| Compound | Space group | System | observed | Functional | Remark | Result |
|---|---|---|---|---|---|---|
| monoclinic Ge₂N₄Si | Pm, #6 | O atom occupying a N lattice site (site 1 of 8), 1 in every 16 substituted | - | PBEsol+D3(BJ) | - | total magnetic moment per cell 0.940 μB; largest single-site spin moment (m_max) 0.176 μB |
| orthorhombic ordered CsPbCl₁.₅I₀.₅Br | Pmm2, #25 | - | - | MACE-MPA-0 (machine-learned potential) | - | average volume per atom 42.3 Å³ per atom |
| monoclinic N₅NbTi₄ | C2/m, #12 | neutral vacant Ti site (site 1 of 2), 30 atoms per supercell | - | DFT (r2SCAN) | - | DOS within ~0.4 eV of E_F 0.362 states/eV per atom |
| Ga2InPAs2 | I-4m2 | (100) surface, 6.1 Å film | - | PBE+D3(BJ) | - | ionization potential 4.79 eV |
| cubic HgLiMgPd | F4̄3m, #216 | Zn atom occupying a Hg lattice site, 1 in every 8 substituted | - | rev-vdW-DF2 | doubtful: it includes the strain energy of another functional's geometry | substitution energy -0.09 eV |
| Sc6GaTe2 | P-62m | - | - | DFT (PBEsol) | - | average volume per atom 21.7 Å³ per atom |
| tetragonal ordered NaMg₀.₅Zn₀.₅As | P4̄m2, #115 | neutral interstitial H atom, -2% biaxial (001) strain, 24-atom supercell, elemental reference states | - | PET-OMat-S (machine-learned potential) | - | E_form 1.14 eV |
| tetragonal Ag₂GaTe₄V | I4̄, #82 | neutral vacant Ag site (site 2 of 2), 32 atoms per supercell | - | DFT (LDA) | - | total magnetic moment per cell 6.926 μB; largest single-site spin moment (m_max) 1.721 μB |
| ilmenite cadmium titanate(101̄1) surface | - | 17.3 Å slab | - | DFT (r2SCAN) | - | E_vac − E_CBM 3.12 eV |
| Cs2HfCl6 | Fm-3m | Te substituting for Cl, 1 in 24 | - | DFT (PBE) | - | total magnetic moment per cell 1 μB; largest single-site spin moment (m_max) 0.426 μB |
| PtCu2 | C2/m | - | - | DFT (PBE) | - | DOS within ~0.2 eV of E_F 0.472 states/eV per atom |
| pyrite-type palladium diselenide | - | Cl atom occupying a Se lattice site, x_Cl = 12.5% | - | RPBE | - | DOS within ~0.4 eV of E_F 0.545 states/eV per atom |
| orthorhombic GeSi₅W₃(010) surface | Fmm2, #42 | 20.7 Å slab | - | DFT (PBE) | - | work function φ 4.33 eV |
| rhombohedral GaMgO₄Sc(112̄0) surface | R3m, #160 | 8.3 Å slab | - | DFT (PBE) | - | mean distance to the closest neighbouring atom 1.956 Å; vertical distance between the film's topmost and bottommost nuclei 6.971 Å; min. internuclear distance 1.867 Å |
| monoclinic Hg₃S₂Se(010) surface | Cm, #8 | 12.6 Å slab | - | Stillinger-Weber (force field) | - | surface energy σ 0.60 J/m² |
| rhombohedral BHfNTi | R3m, #160 | - | - | MS2 | - | DOS within ~0.4 eV of E_F 0.233 states/eV per atom |
| tetragonal CoMnScTa(110) surface | P4mm, #99 | 8.6 Å slab | - | DFT (r2SCAN) | doubtful | surface energy σ 2.47 J/m² |
| monoclinic ordered Sb₂Se₀.₅Te₂.₅ | P2/m, #10 | freestanding sheet, 2 ML | - | DFT (r2SCAN) | - | theoretical min. direct gap 0.520 eV |
| monoclinic C₂Ge₂Si | Cm, #8 | - | - | DFT (r2SCAN) | doubtful: it includes the strain energy of another functional's geometry | mixing energy relative to Si₃C₂ and Ge₃C₂ in the Cm structure 71.37 meV/atom |
| trigonal Al₂AsInP₂ | P3m1, #156 | - | - | PBEsol+D3 | - | hole conductivity effective mass (directional harmonic mean) 0.247 m_0 |
| calcium oxide | - | slab model of the (001) surface, film thickness ~14 Å | - | DFT (PBE) | - | ionization potential 3.97 eV |
| monoclinic Bi₄Te₃ | C2/m, #12 | - | Bi4Te3 (R-3m): volume = 34.22 Å³/atom (diffraction) | PET-OMAD-S+D3(BJ) (machine-learned potential) | - | average volume per atom 31.7 Å³ per atom |
| cubic ordered BeTe₀.₂₅Se₀.₇₅ | P4̄3m, #215 | - | - | GLLB-SC | - | hole conductivity effective mass (directional harmonic mean) 0.355 m_0 |
| cubic ordered AlSb₀.₂₅As₀.₇₅ | P4̄3m, #215 | - | - | DFT (PBEsol) | - | shear modulus (VRH average) 36.05 GPa; Young's modulus (Voigt–Reuss–Hill average) 91.61 GPa; elastic stiffness coefficient c11 99.49 GPa; elastic stiffness coefficient c12 50.10 GPa; elastic stiffness coefficient c44 46.46 GPa; Poisson's ratio (Hill) 0.271 |